crystal & symmetry & system & method & remark & result & expt. \\
\hline
NaCl-type barium monotelluride & - & under biaxial strain of +1.5% in the (001) plane, other dimensions fixed & DFT (LDA) & - & E_strain 5.671 meV/atom; direction-averaged in-plane stress σ_ip (positive for tension) 1.444 GPa & - \\
SnAlNaTeSe3 & P1 & at a pressure of 6 GPa & PBEsol+D3(BJ) & - & computed direct band gap 1.611 eV & - \\
NiPt & R-3m & in the CuNi lattice & CHGNet 0.3.0 (machine-learned potential) & without LO-TO splitting & maximum zone-center phonon frequency (no LO-TO splitting) 342 cm^-1 & - \\
AlGa5In2As8 & P3m1 & - & DFT-PBEsol & without LO-TO splitting & maximum zone-center phonon frequency (no LO-TO splitting) 361 cm^-1 & - \\
GaNiY & P63/mmc & - & PET-OMat-S (machine-learned potential) & - & volume 18.6 Å3/atom & - \\
ordered ZnTe0.75Se0.25 & Cm & - & DFT-PBEsol & doubtful & static dielectric constant ε_0 10.0 & - \\
rock-salt sodium fluoride & - & - & DFT (LDA) & without LO-TO splitting & maximum zone-center phonon frequency (no LO-TO splitting) 281 cm^-1 & highest zone-centre phonon 250.5 cm⁻¹ \\
Au3Cu2In & P-6m2 & - & PET-OMat-S (machine-learned potential) & - & bulk modulus B_0 105 GPa & - \\
SnLa2MgO6 & R-3 & +0.8% strain applied along the [0001] axis & DFT-HSE06 & - & computed direct band gap 6.165 eV; E_strain 0.538 meV/atom; uniaxial stress σ (positive in tension) 1.675 GPa & - \\
Hf2Ir2BiSb & P-4m2 & - & DFT-PBEsol & - & volume 21.1 Å3/atom & - \\
AuIr3 & Cmmm & - & optB88-vdW & - & volume 15.5 Å3/atom & - \\
NaBrF2 & P63/mmc & - & DFT-PBEsol & - & volume 18.2 Å3/atom & - \\
BeB2C2 & Pnnm & - & DFT-r2SCAN & - & volume 7.6 Å3/atom & - \\
MgCdO2 & Pmmn & - & DFT-PBEsol & - & bulk modulus B_0 151 GPa & - \\
Ba2Sn3O8 & C2/m & -1.5% biaxial strain in the (001) plane & DFT-HSE06 & - & volume 15.9 Å3/atom & - \\
D0a Ni3Nb & - & -2% strain applied along the [010] axis & PET-OMAD-S (machine-learned potential) & - & lowest optical phonon frequency at Γ (imaginary shown as negative) 140.6 cm^-1 & - \\
Y3Sc2InN6 & C2/m & - & HLE17 & - & computed direct band gap 1.137 eV & - \\
Mg4Na2Cs2SbAs3 & I4mm & - & optPBE-vdW & - & m_e* 0.13 m₀ & - \\
KNaHfF6 & P312 & - & r²SCAN+SOC & - & m_e* 0.64 m₀ & - \\
Al2InGaO6 & P-3m1 & - & SevenNet-l3i5 (machine-learned potential) & without LO-TO splitting & maximum zone-center phonon frequency (no LO-TO splitting) 694 cm^-1 & - \\
EuGe2-type barium silicide & - & - & DFT-r2SCAN & - & volume 25.5 Å3/atom & volume 25.20 Å³/atom (diffraction) \\
GaNaSi & P4/nmm & - & DFT-PBEsol & - & formation energy from the elements -0.05 eV atom⁻¹ & - \\
B2AsN & P-4m2 & at a pressure of 8 GPa & GFN1-xTB (tight binding) & without LO-TO splitting & maximum zone-center phonon frequency (no LO-TO splitting) 882 cm^-1 & - \\
NbHfSe2Te2 & P-3m1 & - & PBEsol+DMFT & - & maximum dynamically screened moment of a d shell in the paramagnetic state 0.268 Bohr magnetons; largest unscreened (instantaneous) d-shell local moment 1.776 Bohr magnetons; quasiparticle mass enhancement factor m*/m_b 1.164 & - \\
CdPb6S7 & I4/mmm & - & DFT-r2SCAN & - & lowest optical phonon frequency at Γ (imaginary shown as negative) -64.84 cm^-1 & - \\
LuAlO3 & P-6m2 & - & r²SCAN+D3(BJ) & - & volume 13.9 Å3/atom & - \\
Al3Ru4W & I4/mmm & -0.75% strain applied along the [100] axis & DFT-r2SCAN & - & volume 13.6 Å3/atom & - \\
TiZrHfSSe5 & P1 & - & BEEF-vdW & - & computed bandgap 0.24 eV & - \\
CoYLa & Immm & - & DFT-r2SCAN & without LO-TO splitting & maximum zone-center phonon frequency (no LO-TO splitting) 179 cm^-1 & - \\
Ga2CuS4 & I-4 & - & MACE-MPA-0 (machine-learned potential) & - & shear modulus (VRH average) 19.76 GPa; E_VRH 50.62 GPa; elastic stiffness constant C11 49.64 GPa; elastic stiffness constant C12 29.81 GPa; elastic stiffness constant C13 32.48 GPa; elastic stiffness constant C33 59.47 GPa & - \\
LiZrNO & P-6m2 & - & DFT-HSE06 & - & computed direct band gap 2.755 eV & - \\
Fe3V & Pm-3m & -0.5% strain applied along the [111] axis & r²SCAN+SOC & doubtful & total magnetic moment per atom 1.19 μB/atom & - \\